RPBE run on spinel CdCr2S4 (Fd-3m), +2.25% biaxial strain in the (001) plane finished: maximum spin magnetic moment on a single atom = 2.783 μB; vs experimental value: unstrained CdCr2S4 (normal cubic spinel, Fd-3m): ordered moment = 3 μB (single crystal, for Cr, 2 K, SQUID magnetometry)
GGA-PBE run on vacancy-ordered double perovskite cesium hexachlorostannate, cell parameters taken from Tl2SnCl6 finished: wavenumber of the lowest-lying optical phonon at the Brillouin zone centre (negative if imaginary) = 52.69 cm-1, average electronic part of the relative permittivity = 3.023, zero-frequency electronic refractive index (directional average) = 1.739, linear birefringence (e-ray index minus o-ray index) = 0.000; vs experimental value: unstrained Cs2SnCl6 (Fm-3m): refractive index = 1.672 (powder, at 589 nm, grain immersion in white light)
rSCAN run on NiCu (Pm-3m) (remark: doubtful) finished: net spin moment = 0.13 Bohr magnetons per atom
GGA-PBEsol run on WTi2VO8 (C222), +1.2% uniaxial strain along [010] finished: electronic DOS in a window of about ±0.4 eV centered on the Fermi energy = 0.506 states/eV per atom, electron spin polarization in an energy window around EF = 45.42 %, maximum spin magnetic moment on a single atom = 1.664 μB, strain-induced change in total energy = 0.099 meV/atom, uniaxial stress σ (positive in tension) = 0.286 GPa
PBE+D4 run on InGaAl2O6 (Cm), biaxially strained by +3% in the (100) plane, cell otherwise fixed finished: calculated direct gap Eg,dir = 2.159 eV
GGA-PBE run on TiSiO4 (C2) finished: minimum first-shell distance around Ti = 1.813 Å, maximum first-shell Ti–neighbour separation r_max = 1.818 Å
GGA-PBEsol run on Pb2HfTiO6 (P4mm) finished: hole effective mass (harmonic mean over directions) = 0.520 m0, structural energy difference relative to the Pmm2 form = -7.35 meV/atom
GGA-PBE run on niobium (Im-3m) finished: electronic DOS in a window of about ±0.2 eV centered on the Fermi energy = 1.538 states/eV per atom, mean Fermi speed = 5.532 10⁵ m/s
PBE+D3(BJ) run on MgZn3S4 (Amm2) finished: ΔEf = -1.03 eV atom⁻¹
DFT-LDA run on SnSi3C4 (P-43m) finished: hole effective mass (harmonic mean over directions) = 0.582 m0, Voigt–Reuss–Hill shear modulus = 164.6 GPa, Hill-averaged Young's modulus = 389.6 GPa, c11 = 356.7 GPa, c12 = 129.3 GPa
MACE-MPA-0 (machine-learned potential) run on In2B5AlN8 (P3m1), (0001) plane strained biaxially by -1% finished: strain-induced change in total energy = 1.760 meV/atom, mean in-plane stress (negative in compression) = -3.222 GPa
PET-MAD-S 1.6 (machine-learned potential) run on hexagonal cesium magnesium chloride, uniaxially strained by -0.75% along [0001] finished: strain-induced change in total energy = 0.321 meV/atom, uniaxial stress σ (positive in tension) = -0.468 GPa
PET-MAD-S 1.6 (machine-learned potential) run on niobium phosphide (I41md), uniaxially strained by -1.5% along [001] finished: V/N = 15.9 Å3/atom
GGA-PBE run on HfTi2NiSi4 (Pm) finished: calculated density = 6.236 g/cm³, mean nearest-neighbor separation = 2.461 Å, unit-cell edge length a = 5.099 Å, b lattice parameter = 3.701 Å, cell parameter along the c axis = 6.324 Å, conventional unit-cell parameter β = 96.48 °
GGA-PBE run on CsY2CAs (P4mm), (001) plane strained biaxially by +1% finished: strain-induced change in total energy = 1.720 meV/atom, mean in-plane stress (negative in compression) = 0.924 GPa
GGA-PBEsol run on In3Ga2AlSb6 (P3m1) finished: V/N = 31.7 Å3/atom